First-principles data

Task: estimate the GGA-PBEsol result for Na2PbI4 (space group #65).
Answer: static dielectric constant 10

Q: What does SevenNet-0 (machine-learned potential) give for SrYAgSe3 (space group #63)?
A: The volume is 26 Å³/atom.

Q: What does BEEF-vdW give for SiC (silicon carbide) (space group #156) (remark: without LO-TO splitting)?
A: The highest zone-center phonon frequency is 914 cm-1.
When SiC (3-layer polytype, F-43m) is measured, the highest zone-centre phonon is 795 cm⁻¹ (Raman).

Q: What does r2SCAN+SOC give for TaRh (space group #123)?
A: The theoretical band gap is 0.0 eV.
In experiments on TaRh (phase not stated), the band gap is 0 eV (a metal, no gap).